| formula | space group | system | method | E_f [eV/atom] | lab value |
|---|---|---|---|---|---|
| Ba3Mn2RuO9 | R3m | - | r2SCAN | -2.42 | - |
| Mg32Se31 | Pm-3m | treated as non-magnetic | r2SCAN+rVV10 | -1.43 | - |
| K3VSe4 | I-42m | - | r2SCAN+rVV10 | -1.08 | - |
| Cs2ZnTe2 | Ibam | - | r2SCAN | -1.09 | - |
| Mn3Co4Al | Im-3m | - | r2SCAN | -0.23 | - |
| La4Co3FeO12 | P-1 | - | r2SCAN | -2.63 | - |
| Ca3Mg2Ni13 | R-3m | - | r2SCAN | -0.11 | - |
| Cs2HfO3 | Cmcm | - | r2SCAN+rVV10 | -2.76 | - |
| LaP3O9 | C2221 | - | r2SCAN | -2.73 | - |
| Bi4Ru6O19 | R3 | treated as non-magnetic | r2SCAN | -1.13 | - |
| Ca9Ge3O2 | P-3m1 | - | r2SCAN | -1.34 | - |
| LuAsSe | Pnma | - | r2SCAN+rVV10 | -1.57 | - |
| K2Sn(OH)6 | R-3 | - | HSE06 | -1.38 | - |
| Pt2As2O | Cm | - | r2SCAN | -0.56 | - |
| Tb2PdGe2 | C2/m | - | r2SCAN | -1.02 | - |
| Ag24PtP7Te32 | P1 | - | r2SCAN+rVV10 | 0.03 | - |
| Cs2SnGe3O9 | P63/m | - | HSE06 | -1.80 | - |
| Sr3Sc2O6 | I4/mmm | - | r2SCAN | -3.38 | - |
| Dy3BiO3 | C2/m | - | r2SCAN+rVV10 | -3.13 | - |
| Y7ZrNb8O32 | P1 | - | r2SCANh | -3.44 | - |
| α-MnMoO4-type CrVO4 | - | - | r2SCAN+U+rVV10 | -2.34 | - |
| AgIn3As2Se2 | Fmm2 | - | r2SCAN+rVV10 | -0.40 | - |
| cubic Y2O3 | Ia-3 | - | r2SCAN | -3.87 | formation enthalpy -1905 kJ/mol (cubic, thermochemical tables) |
| Pr2BiTe | I4_1/amd | - | r2SCAN+rVV10 | -1.49 | - |